DFT results

According to r²SCAN, orthorhombic ZnCa₂Si₃ in No. 69 has an E_form of -0.5 eV atom⁻¹.

According to HSE, NaLi2Bi in Fm-3m has a calculated energy gap of 0.8 eV.

At the r2SCAN+U level, orthorhombic Fe₂Pb₂O₅ in No. 43 shows a volumetric mass density of 6.91 g/cm^3 and a signed distance to the hull of all other phases (positive above) of 91 meV per atom. As measured, Fe2Pb2O5 (tetragonal) has a density of 8180 kg/m³.

At the r2SCAN+D4 level, monoclinic Y₂Br₃ in No. 12 shows an E_form of -1.8 eV atom⁻¹.

At the r²SCAN level, tetragonal CaLi₂N₂ in No. 139 shows an E_form of -0.4 eV atom⁻¹.

At the GGA-PBE level, monoclinic RbSbSiS₄ in No. 4 shows a volume per atom of 29 Å³ per atom.

At the r2SCAN+rVV10 level, trigonal Mn₅BiTe₈ in No. 156 shows a volumetric mass density of 6.58 g/cm^3, a signed distance to the hull of all other phases (positive above) of 35 meV per atom and a cohesive energy per atom of 3.27 eV atom⁻¹.

According to r²SCAN, tetragonal NiMn₂Ca₃Si₃ in No. 129 has a largest local moment of 3.71 μ_B, a μ_0M of 0.00 T, a magnitude of the spin polarization at the Fermi level of 0.0 % and a lowest energy among non-FM spin configurations, referenced to FM of -297 meV per magnetic atom.

At the r²SCAN level, cubic RhFe₃ in No. 221 shows a volume per atom of 13 Å³ per atom.

According to r2SCAN+rVV10, Rb3(CO3)F in R-3c has a shear modulus of 14 GPa and a Young's modulus of 36 GPa.

According to r²SCAN, tetragonal Ga₃Cu₄Hf in No. 123 has a shear modulus of 38 GPa and a Young's modulus of 104 GPa.

At the r2SCAN+U level, triclinic Fe₇As₆O₂₄ in No. 2 shows a calculated energy gap of 1.1 eV.

According to r2SCAN+rVV10, triclinic ReNClF₄ in No. 2 has a magnetic moment of 0.0 μB/atom.

At the r²SCAN level, EuGeO4H2 in I-42d (remark: the magnetic order is undecided) shows a largest local moment of 6.77 μ_B, a μ_0M of 0.91 T, a magnitude of the spin polarization at the Fermi level of 90 % and a lowest energy among non-FM spin configurations, referenced to FM of 2 meV per magnetic atom.

At the r2SCAN with spin-orbit coupling level, Ag3BiS3 in R3c shows a valley splitting energy at the top of the valence band with the r2SCAN meta-GGA of 0.000 meV.

At the r2SCAN+rVV10 level, CaCuO2 in P4/mmm shows an E_form of -2.1 eV atom⁻¹.

At the GGA-PBE level, orthorhombic B₂O₃ in No. 33 shows a volume per atom of 13 Å³ per atom. As measured, B2O3 (P3121) has a volume of 9.05 Å³/atom (diffraction).

At the HSE level, Na6TaNbSe8 in F-43m shows a calculated min. direct gap of 3.39 eV, a volumetric mass density of 2.37 g/cm^3 and a signed distance to the hull of all other phases (positive above) of 0 meV per atom.

At the GGA-PBE level, rhombohedral MnLaO₃ shows a magnetic moment of 0.8 μB/atom.

According to HSEsol, CsBi2Br7 in P42/m has a volume per atom of 44 Å³ per atom.

At the r2SCAN+D4 level, C3H3N3Cl4 in C2 shows a magnetic moment of 0.0 μB/atom.

According to r²SCAN, orthorhombic BeCoLuSi in No. 36 has an incompressibility of 116 GPa.

According to r²SCAN, tetragonal Au₆Y₃Ca in No. 123 has a volume per atom of 22 Å³ per atom.

At the DD-r2SCANH with spin-orbit coupling level, hexagonal LaHCl₂ in No. 194 shows a calculated energy gap of 7.3 eV.